We ran DFT-PBE on tetragonal VFeNiSi in I-4m2 and found that its net moment is 0.00 μB/atom. We ran DFT (LDA) on rock-salt HgS in Fm-3m and found that its density of states within about 0.2 eV of the Fermi level is 0.471 states/eV per atom and its mean Fermi velocity is 5.888 10⁵ m/s. We ran PET-OMat-S (machine-learned potential) on FeB-type MnB in Pnma (+1% uniaxial strain along [100]) and found that its volume is 8.4 Å³/atom. Experiment gives unstrained MnB (Pnma) a volume of 8.58 Å³/atom (diffraction). When cubic Ce₂ZnZrO₆ in Fm-3m is calculated with SevenNet-0 (machine-learned potential) (remark: without LO-TO splitting), the top optical phonon is 800 cm-1. When tetragonal ordered CsCl₀.₅Br₀.₅ in P4/mmm ((001) biaxial strain, ε = -1.5%) is calculated with PBEsol+D3(BJ), the volume is 33.3 Å³/atom. When trigonal MnCoPt in P3m1 is calculated with DFT-PBEsol, the energy of formation is 0.03 eV/atom. When rhombohedral LaLuAl₂O₆ in R32 is calculated with MACE-MPA-0+D3(BJ) (machine-learned potential) (remark: without LO-TO splitting), the top optical phonon is 765 cm-1. We ran Stillinger-Weber (force field) on HgZnS2 in P3m1 (-1.6% biaxial strain in the (0001) plane) and found that its volume is 22.0 Å³/atom.